compound & space group & system & method & remark & result & lab value \\
\hline
NbIrSi & F-43m & - & MN15-L & - & calculated band gap 0.6 eV & - \\
GeC2O4 & C2/c & - & HSE06+BSE & - & binding energy of the lowest direct exciton 1.856 eV & - \\
Ti2Nb2MoNi & P4mm & - & r²SCAN & - & density of states within about 0.2 eV of the Fermi level 1.010 states/eV per atom & - \\
MnSiN2 & P63/mmc & - & HISS & not the ground state & lowest optical phonon at the zone centre (negative if imaginary) 131.8 cm⁻¹ & - \\
vacancy-ordered double perovskite Rb2SnCl6 & Fm-3m & on the lattice of Cs2SnCl6 & HSE03 & - & calculated band gap 3.8 eV & unstrained Rb2SnCl6 (Fm-3m): optical gap 4.42 eV (powder, diffuse reflectance) \\
CoFeAs & P4/nmm & - & PBEsol & without LO-TO splitting & highest zone-center phonon frequency 347 cm⁻¹ & - \\
Hf2FeIr2NiAl2 & P-4m2 & - & PBEsol+DMFT & - & largest lasting moment of a d shell in the paramagnet 0.462 μB; largest instantaneous moment of a d shell 1.700 μB; mass enhancement of the quasiparticles 1.433 & - \\
C6H6O7 & P212121 & under an applied pressure of 1 GPa & rVV10 & - & volume 9 Å³ per atom & C6H6O7 (P212121) at ambient pressure: volume 9.64 Å³/atom (292 K, diffraction) \\
ScGa2AlN4 & I-4 & - & PBEsol & - & elastic Debye temperature 582.0 K & - \\
Ti3GaC & Pm-3m & - & OFR2 & - & formation energy -0.7 eV per atom & - \\
Co4Pt3Mn2 & C2/m & biaxially strained by -3.6% in the (001) plane & r²SCAN & doubtful & energy relative to the unstrained cell 7.884 meV/atom; mean in-plane stress, positive in tension -3.066 GPa & - \\
SrMgF4 & I41/a & - & PBEsol & - & calculated band gap 6.7 eV & - \\
2H-VTe2 & - & - & rVV10 & - & volume 27 Å³ per atom & VTe2 (C2/m): volume 24.47 Å³/atom (diffraction) \\
CsAgO2 & Pmmm & - & PBEsol & - & transverse speed of sound in a polycrystal 1.912 km/s; elastic Debye temperature 237.7 K & - \\
MgZn2Cl6 & C2/m & - & rVV10 & - & shear modulus (Hill average) 12.49 GPa; Young's modulus (Hill average) 32.50 GPa; Poisson's ratio (Hill average) 0.301 & - \\
GaAlN2 & P3m1 & P3m1 configuration, 50% heteroatomic pairs & r²SCAN & - & lattice constant a 3.145 Å; lattice constant c 20.39 Å; density 4.742 g/cm³; mean distance to the nearest neighbour 1.906 Å & - \\